First-principles data

Al17O21N3 [P1] by a calculation of effective masses (r2SCAN on HSE06's structure, without spin-orbit coupling) -> abs(Ec↑ − Ec↓) 0.00 eV, interband spacing to the next-higher band at the electron band edge 1.63 eV, minimum splitting between the top two valence bands near the VBM 0.02 eV, effective hole mass mh* along the direction of smallest mass 5.95 m_0, hole effective mass in the heaviest direction 38.15 m_0, depth of the highest opposite-spin valence state below the valence band maximum 0.00 eV
BaGe2P2 [P42mc] by DFT-r2SCAN -> cell volume per atom 25.1 Å³/atom [experimental value: volume 24.66 Å³/atom (diffraction)]
SnBeAg₂S₄ [I4̄] by DFT-r2SCAN -> D_calc 4.61 g/cm³, energy relative to competing phases 1 meV atom⁻¹
lanthanum copper oxysulfide [P4/nmm], (103) face by DFT-r2SCAN -> γ_surf 0.78 J/m²
Cd₂SiTe₄ [I4̄], (103) face by r2SCAN+rVV10 (remark: may be polar) -> γ_surf 0.51 J/m²
VCoB3 [Cmcm] by DFT-r2SCAN -> E_form -0.60 eV per atom
Zn₃Mg₂SeS₄ [Cm], temperature: 300 by Boltzmann equation in r2SCAN+rVV10 -> directionally averaged lattice thermal conductivity κL at 300 K from the r2SCAN phonon BTE 10.45 W/(m·K), smallest principal value of the lattice thermal conductivity tensor at 300 K from r²SCAN with van der Waals interactions 8.60 W/(m·K), highest-to-lowest directional ratio of lattice thermal conductivity κl at 300 K obtained by solving the BTE with r2SCAN force constants 1.45, r2SCAN Boltzmann-equation mean phonon linewidth relative to frequency at 300 K 1.25 %, coherence fraction κC/(κP + κC) at 300 K from r2SCAN BTE calculations 1.18 %
chalcopyrite zinc germanium diphosphide [I4̄2d], temperature: 300, bands: hse06, carriers: holes, doping: 19 by phonons at Γ and the response to a field (r2SCAN) -> εs (AMSET input) 12.2, effective polar-mode energy Epo 45 meV
Tm2In3 [P4/m], (210) surface by DFT-r2SCAN -> γ_surf 0.96 J/m²
CoLa₄ [I4₁/amd], (213) face, ISPIN = 1 by r2SCAN+rVV10 -> work function Φ 2.73 eV
In₄CdP₄Se [R3m], (112̄0) face by r2SCAN+rVV10 -> IP 5.47 eV
GaCo₄Fe₃ [R3̄m], (0001) face by DFT-r2SCAN -> γ_surf 2.48 J/m²
Ti₃Li₂O₆ [Fddd] by r2SCAN, for the best-conducting or the mean polarisation -> energy of the first plasmon for the polarisation of highest conductivity or averaged over polarisations 1.80 eV
CuGd₃O₆ [P1̄] by r2SCAN+U, with HSE06's ε∞ -> frequency of the highest optical mode at the Γ point (LO–TO splitting included) 673 cm-1, zero-frequency birefringence 1.375
orthorhombic cadmium metastannate by DD-RSH-CAM with spin-orbit coupling -> computed bandgap energy 3.54 eV [experimental value: band gap 3.0 eV (powder)]
Cd₂TeSe [R3m] by r2SCAN+rVV10 -> phononic thermal conductivity κph parallel to the crystallographic a axis at 300 K from the BTE at the r2SCAN level 3.56 W/(m·K), b-axis κl at T = 300 K obtained by solving the BTE with the r²SCAN functional 3.56 W/(m·K), lattice thermal conductivity along the c axis at 300 K (BTE, r2SCAN) 3.49 W/(m·K), Λ50 at 300 K (phonon BTE, r2SCAN) 90.8 nm, average lattice thermal conductivity κL at 300 K without isotope scattering (Boltzmann transport equation, r2SCAN) 3.58 W/(m·K), relative weight of four-phonon processes in the scattering of heat-conducting phonons at 300 K (r2SCAN Boltzmann transport) 32.0 %